First-principles data

| formula | symmetry | system | functional | remark | result | measured |
|---|---|---|---|---|---|---|
| tetragonal BrCsF | I4/mmm, no. 139 | +0.75% biaxial strain in the (001) plane | HSE06@PBE | - | calculated Eg 3.9 eV | - |
| triclinic CsI3Sr | P1, no. 1 | - | revPBE+D3(BJ) | - | effective mass of electrons 0.35 mₑ | - |
| monoclinic Cs2F2GaH4Li | C2/m, no. 12 | -1% uniaxial strain along [001] | DFT-PBEsol | - | maximum distance from H to its first-shell neighbors 1.722 angstrom; mean lateral strain ε_lat 0.087 % | - |
| H4GaNF4 | I4/mcm | - | DFT (LDA) | - | calculated smallest direct gap 5.532 eV | - |
| Hf3CrN4 | Pm-3m | - | DFT (LDA) | - | magnetization M 0.4 μB/atom | - |
| tetragonal zircon BiVO4 | I41/amd | at 12 GPa | DFT-PBEsol | - | length of lattice vector a 7.068 angstrom; lattice parameter c 6.315 angstrom; crystal density 6.820 g/cc; average nearest-neighbor distance 1.795 angstrom; d_min(O–first shell) 1.697 angstrom; maximum distance from O to its first-shell neighbors 1.697 angstrom | BiVO4 (I41/amd) at ambient pressure: a = 7.307, c = 6.466 Å; BiVO4 (dreyerite, I41/amd) at ambient pressure: density 6.25 g/cm³ (X-ray) |
| monoclinic Co2Si4TiZr | Pm, no. 6 | - | CHGNet 0.3.0 (machine-learned potential) | - | volume per atom 14 Å3/atom | - |
| hexagonal LaZn2 | P6/mmm, no. 191 | - | SCAN | doubtful: it includes the strain energy of another functional's geometry | ΔEf -0.4 eV/atom | LaZn2 (Imma): formation enthalpy -101 kJ/mol, or -0.349 eV per atom (give or take 0.061, at 298 K, by solution calorimetry in tin) |